Calculated properties

Formula; Space group; experiment; Method; Mean atomic volume [Å³ per atom]
NaAgO; Cmme, orthorhombic; NaAgO (I-4m2): volume 17.37 Å³/atom (diffraction); MACE-MPA-0 (machine-learned potential); 16.3
Ti6Mn3Al2Tl; Cmmm, orthorhombic; -; HISS+SOC; 14.9
CuAu3F8; C2/m, monoclinic; -; r²SCAN+D3(BJ); 14.2
V3Cu2; I4/mmm, tetragonal; -; DFT-LDA; 12.0
TiAl3; P-1, triclinic; -; PET-OMat-S (machine-learned potential); 15.8
Ba3Mg4O7; Immm, orthorhombic; -; DFT (r2SCAN); 16.7
Co4PtNi; P6/mmm, hexagonal; -; DFT (PBEsol); 11.4
SnTiSe2Te2; P3m1; -; HSE06+D3(BJ); 25.1